Calculated properties

formula, space group, case, functional, remark, result, experimental value
VPtS2Se2, -, atomically thin sheet, GGA-PBE, -, work function 5.5 eV, -
trigonal NbWSSe3, P3m1, -, r2SCAN+D3(BJ), -, electronic DOS in a window of about ±0.2 eV centered on the Fermi energy 0.470 states/eV per atom, -
orthorhombic Al4P2AsSb, Pmm2, +1% axial strain in the [010] direction, GGA-PBEsol, -, V/N 23 Å^3/atom, -
monoclinic NbWTi2O8, P2/m, -, GGA-PBEsol, -, unit-cell edge length a 4.752 Å; lattice parameter b 2.889 Å; c-axis length 9.508 Å; mass density 6.369 g/cm3; mean nearest-neighbour distance 1.966 Å; angle between the a and c axes of the conventional cell 91.70 °, -
orthorhombic perovskite barium titanium oxide, -, "biaxial ε∥ = -1.2%, (001) plane", GGA-PBEsol, -, unit-cell edge length a 3.913 Å; lattice parameter b 5.616 Å; c-axis length 5.744 Å; mass density 6.135 g/cm3; mean nearest-neighbour distance 2.067 Å; minimum first-shell coordination distance d_min of O 1.867 Å, "BaTiO3 (Amm2): a = 3.99, b = 5.669, c = 5.682 Å (diffraction, on the paper's own axes); unstrained BaTiO3 (phase II): density = 6.02 g/cm³ (calculated density, as from X-ray cell)"
tetragonal niobium monophosphide (NbP), I41md, "biaxial ε∥ = +2%, (001) plane", GGA-PBEsol, -, unit-cell edge length a 3.385 Å; c-axis length 11.09 Å; mass density 6.474 g/cm3; mean nearest-neighbour distance 2.529 Å; minimum first-shell coordination distance d_min of Nb 2.529 Å; distance from niobium to the furthest atom in its first coordination sphere 2.555 Å, "unstrained NbP (tetragonal, I41md): density = 6.5 g/cm³ (298 K); unstrained NbP (β, NbAs type, I41md): a = 3.334, c = 11.378 Å"
rhombohedral In2Al2P3As, R3m, -, GGA-PBE, -, electron effective mass m* 0.10 m_0, -
hexagonal NbPI, P-6m2, -, DFT-LDA, -, electronic DOS in a window of about ±0.2 eV centered on the Fermi energy 0.932 states/eV per atom, -
PbCdS2, Pmn21, on the lattice of PbCdSe2, DFT-LDA, -, "theoretical direct gap Eg,dir 1.214 eV", -
orthorhombic K3TaNb2O9, Cmmm, "biaxial ε∥ = +0.8%, (001) plane", GGA-PBEsol, -, "theoretical direct gap Eg,dir 1.870 eV", -
monoclinic Al5In3P2Bi2Sb4, Cm, -, r²SCAN, -, "theoretical direct gap Eg,dir 0.247 eV", -
trigonal VSn2S6, P-3m1, -1% axial strain in the [11-20] direction, DFT-LDA, -, electronic DOS in a window of about ±0.2 eV centered on the Fermi energy 0.287 states/eV per atom; spin polarization near EF 84.54 %; highest spin moment of any atom 1.365 μB, -
monoclinic Sr3Zr3Co2Ni2, Cm, -, GGA-PBEsol, -, E_form 0.1 eV atom⁻¹, -
orthorhombic B4P2AsSb, Pmm2, +2% axial strain in the [001] direction, PBEsol0, -, theoretical energy band gap 1.9 eV, -
YAlO3, R-3, at 4.5 GPa, HSE, -, "theoretical direct gap Eg,dir 6.591 eV", -
rhombohedral TaNb2V2N5, R3m, at p = 8 GPa, GGA-PBE, -, unit-cell edge length a 3.018 Å; c-axis length 37.07 Å; mass density 9.178 g/cm3; mean nearest-neighbour distance 2.121 Å; minimum first-shell coordination distance d_min of Ta 2.159 Å; distance from tantalum to the furthest atom in its first coordination sphere 2.159 Å, -
aluminium nitride (AlN), -, -, PET-OMAD-S+D3(BJ) (machine-learned potential), without LO-TO splitting, highest Γ-point phonon frequency 727 cm-1, "AlN (F-43m): highest zone-centre phonon = 646 cm⁻¹ (film, infrared spectroscopic ellipsometry)"
orthorhombic Co7Ni, Pmm2, -, WC, -, total magnetic moment per atom 1.5 μB per atom, -
trigonal CdZnSSe, P3m1, "biaxial ε∥ = +2%, (0001) plane", GGA-PBE, -, lowest optical-branch frequency at the BZ center (negative for an imaginary mode) 47.62 cm-1, -
tetragonal Sr2HfMnO6, P4/mmm, -1% axial strain in the [001] direction, GGA-PBEsol, not the ground state, theoretical energy band gap 0.0 eV, -
SnGeSe4, P2/m, +1.5% biaxial strain in the (100) plane, PBE+D3(BJ), doubtful, electronic DOS in a window of about ±0.2 eV centered on the Fermi energy 0.172 states/eV per atom; total energy per atom referenced to zero strain 3.484 meV atom⁻¹, -
trigonal BAlPSb, P3m1, -, GGA-PBE, -, electron effective mass m* 0.27 m_0, -
GeS, -, "sheet, +1% biaxial strain in its plane", BLYP, -, total energy per atom referenced to zero strain 0.829 meV atom⁻¹; mean normal membrane stress (tension positive) 0.276 N/m, -
orthorhombic InGa3N3Sb, Pmm2, +1.6% axial strain in the [100] direction, r²SCAN, -, electronic DOS in a window of about ±0.2 eV centered on the Fermi energy 0.123 states/eV per atom, -